Calculated properties

formula; space group; method; volume [Å³/atom]; experiment
rutile-type tungsten dioxide; -; TM; 11.2; WO2 (P21/c): volume 11.09 Å³/atom (diffraction)
NbRuMo₄; Cmm2; HSE06; 15.5; -
Al3B2Sb5; Imm2; PET-OMat-S (machine-learned potential); 25.0; -
Ti2NbV2Fe; C2/m; HSE06; 14.8; -